First-principles data

hybrid DFT (HSE06) gives an aluminum atom occupying a copper lattice site in chalcopyrite copper gallium telluride (1 in 8) a calculated widest gap near the Fermi level of 0.967 eV and a calculated gap between filled and empty levels of 0.000 eV. When undoped CuGaTe2 (chalcopyrite, I-42d) is measured, the band gap is 1.23 eV.
TASK gives La$_{2}$OS$_{2}$ [Ibam] a calculated widest gap near the Fermi level of 2.282 eV and a calculated gap between filled and empty levels of 2.282 eV.
HSEsol gives Ag$_{3}$TeSe$_{3}$Br [R3m] a calculated widest gap near the Fermi level of 1.719 eV and a calculated gap between filled and empty levels of 1.719 eV.
hybrid DFT (HSE06) gives a nitrogen atom occupying a sulfur lattice site (site 2 of 3) in CeKSiS$_{4}$ [P2$_{1}$/m] (6.25% N) (remark: doubtful) a calculated widest gap near the Fermi level of 1.770 eV. When undoped CeKSiS4 (P21/m) is measured, the optical gap is 2.68 eV (powder, diffuse reflectance).
TPSSh predicts that a hafnium atom occupying a bismuth lattice site in BiMnSe$_{2}$I [C2/m] (1 in 6) (remark: not the ground state) has a calculated widest gap near the Fermi level of 1.060 eV, a net spin moment of the cell of 29 μB and a largest spin moment on one atom of 4.509 μB.
hybrid DFT (HSE06) predicts that the Br_I defect in Na₂ScO₆I [R3̄] (substitution level 1/4) has a calculated widest gap near the Fermi level of 3.073 eV and a calculated gap between filled and empty levels of 3.073 eV.
DD-PBE0 gives MgZn4Se5 [I-4] a calculated widest gap near the Fermi level of 2.650 eV and a calculated gap between filled and empty levels of 2.650 eV.
DFT (r2SCAN) predicts that a chlorine atom occupying a sulfur lattice site (site 2 of 3) in Cd$_{6}$S$_{5}$Se [P1] (1 in 15) has a calculated widest gap near the Fermi level of 1.391 eV and a calculated gap between filled and empty levels of 0.000 eV.
mTASK gives a vanadium atom occupying a silicon lattice site (next to 1 C) in Si$_{5}$CGe$_{4}$ [I$\bar{4}$] (1 in 15) a calculated widest gap near the Fermi level of 0.530 eV and a calculated gap between filled and empty levels of 0.530 eV.
HSEsol gives a cobalt atom occupying a magnesium lattice site in magnesium peroxide [Pa$\bar{3}$] (1 in 16) a calculated widest gap near the Fermi level of 4.723 eV, a calculated gap between filled and empty levels of 4.723 eV, a net spin moment of the cell of 3 μB and a largest spin moment on one atom of 2.663 μB. In the lab, MgO2 (Pa-3) shows an optical gap of 4.41 eV (nanostructure, UV-Vis absorption).
hybrid DFT (HSE06) predicts that ScCuZrSe4 [Imma] has a calculated widest gap near the Fermi level of 0.423 eV and a calculated gap between filled and empty levels of 0.423 eV.
hybrid DFT (HSE06) predicts that an aluminum atom occupying a cadmium lattice site (next to 4 Te) in Hg$_{2}$Cd$_{3}$STe$_{4}$ [P1] (1 in 9) has a calculated widest gap near the Fermi level of 0.679 eV and a calculated gap between filled and empty levels of 0.000 eV.
DD-RSH-CAM predicts that a vanadium atom occupying a titanium lattice site (site 2 of 2) in TiSiC$_{2}$ [R3m] (1 in 8) has a calculated widest gap near the Fermi level of 1.040 eV, a calculated gap between filled and empty levels of 0.000 eV, a net spin moment of the cell of 1 μB and a largest spin moment on one atom of 0.146 μB.
r2SCAN+D3(BJ) predicts that a sulfur atom occupying a selenium lattice site in Bi$_{3}$SbSeTe$_{5}$ [R3m] (1 in 4) has a calculated widest gap near the Fermi level of 0.616 eV and a calculated gap between filled and empty levels of 0.616 eV.
DFT (PBEsol) predicts that Zr$_{9}$Si$_{15}$GeC$_{23}$ [P31m] has a calculated widest gap near the Fermi level of 0.544 eV and a calculated gap between filled and empty levels of 0.544 eV.
hybrid DFT (HSE06) predicts that an antimony atom occupying a silicon lattice site in Cu$_{2}$SrSiS$_{4}$ [I$\bar{4}$2m] (1 in 4) has a calculated widest gap near the Fermi level of 1.630 eV and a calculated gap between filled and empty levels of 0.000 eV. In experiments on undoped Cu2SrSiS4 (trigonal), the band gap is 3.04 eV.